DFT results

tetragonal NiPdAl in P4/mbm, 1:1 superlattice | vdW-DF3-opt1 | density of states N(E) averaged over approximately EF ± 0.4 eV: 0.540 states/eV per atom
1T-NbSe2 in P-3m1 | rev-vdW-DF2 | density of states N(E) averaged over approximately EF ± 0.4 eV: 0.534 states/eV per atom
orthorhombic Ti₂AgAu in Pmm2, 1:1 superlattice | DFT (PBEsol) | magnetic moment: 0.22 μB/atom
monoclinic barium dicarbide in C2/m | DFT (r2SCAN) | volume per atom: 23.4 A^3/atom
perovskite strontium metagermanate | DFT (r2SCAN) | volume per atom: 11.0 A^3/atom [lab value: SrGeO3 (C2/c): volume = 15.91 Å³/atom (293 K, diffraction)]
YCo2Si in Cmcm | PBEsol+DMFT | maximum PM-phase persistent d-shell moment: 0.275 Bohr magnetons | largest instantaneous d-electron local moment: 1.438 Bohr magnetons | quasiparticle mass enhancement: 1.415
tetragonal CrRu₃Zn₂ in P4/mmm | SCAN+rVV10 | magnetic moment: 0.36 μB/atom
monoclinic germanium(IV) selenide in P2₁/c | vdW-DF-cx (remark: doubtful: it includes the strain energy of another functional's geometry) | formation energy per atom: -0.19 eV per atom [lab value: GeSe2 (phase not stated): formation enthalpy = -93.2 kJ/mol, or -0.322 eV/atom (single crystal, 298.15 K, mean of two discrepant calorimetric methods, uncertainty 12 kJ/mol, fluorine combustion)]